MoReTe4 [Cm] was studied in r2SCAN+D3(BJ), where its formation energy from the elements equals -0.08 eV atom⁻¹.
Within r2SCAN meta-GGA, Sr2ZrHfO6 [I4/m] (remark: doubtful: it includes the strain energy of another functional's geometry) is found to have a formation energy from the elements of -3.69 eV atom⁻¹.
YSc3InN5 [R3m] was studied in PET-OMat-S (machine-learned potential), where its formation energy from the elements equals -1.45 eV atom⁻¹.
CoAgSb4 [P21/c] was studied in SevenNet-l3i5 (machine-learned potential), where its formation energy from the elements equals -0.06 eV atom⁻¹.
Within SevenNet-0 (machine-learned potential), La2Y2N3F3 [Pm] is found to have a formation energy from the elements of -2.47 eV atom⁻¹.
2H-TaS2 [P63/mmc] was studied in optB88-vdW (remark: doubtful: it includes the strain energy of another functional's geometry), where its formation energy from the elements equals -1.28 eV atom⁻¹. In experiments on it, the formation enthalpy is -354 kJ/mol, or -1.223 eV/atom (powder, Kubaschewski's thermochemical tables).
Within r2SCAN meta-GGA, Ni4TiSnO8 [F-43m] (remark: not the ground state) is found to have a formation energy from the elements of -1.75 eV atom⁻¹.
Within r2SCAN meta-GGA, WCu [R-3m] (remark: doubtful: it includes the strain energy of another functional's geometry) is found to have a formation energy from the elements of 0.47 eV atom⁻¹.
LaAgOS [P3m1] was studied in DFT (PBE), where its formation energy from the elements equals -1.73 eV atom⁻¹.
Within MACE-MPA-0 (machine-learned potential), InAgTi2O6 [I-42m] is found to have a formation energy from the elements of -2.21 eV atom⁻¹.
Within AM05, MgZnSSe [P3m1] (remark: doubtful: it includes the strain energy of another functional's geometry) is found to have a formation energy from the elements of -0.99 eV atom⁻¹.
Within PET-OMat-S+D3(BJ) (machine-learned potential), ScTaCl8 [P2] is found to have a formation energy from the elements of -1.90 eV atom⁻¹.
MgZn2S2Se [P3m1] was studied in DFT (PBEsol), where its formation energy from the elements equals -0.95 eV atom⁻¹.
InAlSeTe [P3m1] was studied in DFT-LDA (remark: doubtful: it includes the strain energy of another functional's geometry), where its formation energy from the elements equals -0.39 eV atom⁻¹.
HfWN2 [P-3m1] was studied in AM05 (remark: doubtful: it includes the strain energy of another functional's geometry), where its formation energy from the elements equals -0.88 eV atom⁻¹.
Li2TaSbO6 [R-3] was studied in revTPSS, where its formation energy from the elements equals -2.19 eV atom⁻¹.